r2SCAN meta-GGA predicts that tetragonal Co₃Ni₂Si₁₀ (space group I4/mmm, tetragonal) has a volume of 12.6 Å³ per atom. DFT (PBE) gives hexagonal dicobalt germanide (at p = 4 GPa) a change in cell volume of -1.872 %. optB88-vdW gives HfSiO4 (space group Cmmm) a calculated electronic band gap of 1.95 eV. In experiments on HfSiO4 (amorphous), the band gap is 6.0 eV. rev-vdW-DF2 predicts that trigonal HfSeTe (space group P3m1, trigonal) has a volume of 28.1 Å³ per atom. rSCAN gives trigonal CaMn₂As₂ (space group P3̄m1, trigonal) ((0001)-plane biaxial strain: +2%, cell clamped out of plane) a calculated Eg (direct) of 1.230 eV. PET-OMat-S (machine-learned potential) gives rock salt lead selenide ((110)-plane biaxial strain: +1.6%, cell clamped out of plane) an E_strained − E_unstrained of 4.804 meV/atom and a mean in-plane stress σ∥ (positive = tensile) of 1.578 GPa. DFT (PBE) predicts that tetragonal Be₁₂Ti (ε_biax = +2.25% in the (100) plane) has a c of 4.259 Å, a mass density of 2.227 g/cm3, an average nearest-neighbor distance of 2.192 Å, a smallest first-neighbour distance of titanium of 2.553 Å, a maximum distance from Ti to its first-shell neighbors of 2.822 Å and a strain along the (100) plane normal of -0.241 %. In experiments on unstrained Be12Ti (I4/mmm), a = 7.35, c = 4.19 Å (powder diffraction) and the density is 2.26 g/cm³ (X-ray density). r2SCAN meta-GGA gives Na2CrMnO4 (space group C2/c) a maximum site-projected spin moment of 3.750 Bohr magnetons. WC gives MnP-type platinum silicide (ε_[010] = +1%, uniaxial) a density of states within about 0.2 eV of the Fermi energy of 0.226 states/eV per atom. DFT (PBEsol) predicts that cubic YZn (space group Fm3̄m, cubic) has a mass density of 5.176 g/cm3, an average nearest-neighbor distance of 2.914 Å, a unit cell dimension a of 5.828 Å and a minimum nearest-neighbour distance for Zn of 2.914 Å. SevenNet-l3i5 (machine-learned potential) predicts that BaCoOSe (space group Cmcm) (remark: without LO-TO splitting) has a maximum zone-center phonon frequency (no LO-TO splitting) of 502 cm^-1. DFT (PBEsol) predicts that monoclinic In₂BAlN₄ (space group Pm, monoclinic) has an avg. NN distance at the B site (4 neighbors) of 1.742 Å. DFT (PBE) gives trigonal WReS₂Se₂ (space group P3m1, trigonal) a density of states within about 0.4 eV of the Fermi energy of 0.449 states/eV per atom, a spin polarization P close to the Fermi level of 6.23 % and a maximum site-projected spin moment of 0.275 Bohr magnetons. DFT-LDA gives trigonal LiScO₂ (lithium scandate) (space group P3m1, trigonal) (at the lattice parameters of LiAlO₂) a calculated electronic band gap of 3.05 eV. r2SCAN meta-GGA predicts that monoclinic TaW₂ReS₈ (space group P2/m, monoclinic) (remark: doubtful: it includes the strain energy of another functional's geometry) has an enthalpy of formation of -0.65 eV per atom. DFT (PBE) gives orthorhombic KBiHf₂O₆ (space group Amm2, orthorhombic) a volume of 14.4 Å³ per atom. PET-OMat-S (machine-learned potential) predicts that rhombohedral PtCo₃SiS₂ (space group R3̄m, rhombohedral) (at p = 20 GPa) has a volume of 12.0 Å³ per atom. PBE+D3(BJ) predicts that trigonal InGa₃Se₄ (space group P3m1, trigonal) has an electron effective mass of 0.09 m_0. HSEsol gives trigonal In₄YSc₃N₈ (space group P3m1, trigonal) a calculated electronic band gap of 1.87 eV. SevenNet-l3i5 (machine-learned potential) predicts that tetragonal Pb₂SnZrO₆ (space group P4/mmm, tetragonal) has a bulk modulus of 150 GPa. r2SCAN+D4 predicts that rhombohedral K₃SI (space group R3, rhombohedral) has a ΘD (elastic) of 151.7 K. PBE+D3(BJ) gives monoclinic Sn₃S₄Se₂ (space group Cm, monoclinic) a mass density of 5.049 g/cm3, an average nearest-neighbor distance of 2.610 Å, a unit cell dimension a of 13.40 Å, a b lattice parameter of 3.722 Å, a c of 8.714 Å and a lattice angle β of the conventional cell of 103.7 degrees. PBE+U gives tetragonal Co₂GaO₄ (space group I4₁/amd, tetragonal) a volume of 10.5 Å³ per atom. PET-MAD-S 1.6 (machine-learned potential) predicts that hexagonal Ba₂H₃NO₆ (space group P6̄2m, hexagonal) (ε_[0001] = +2%, uniaxial) has an E_strained − E_unstrained of 1.331 meV/atom and a σ_uniaxial (tensile > 0) of 1.605 GPa.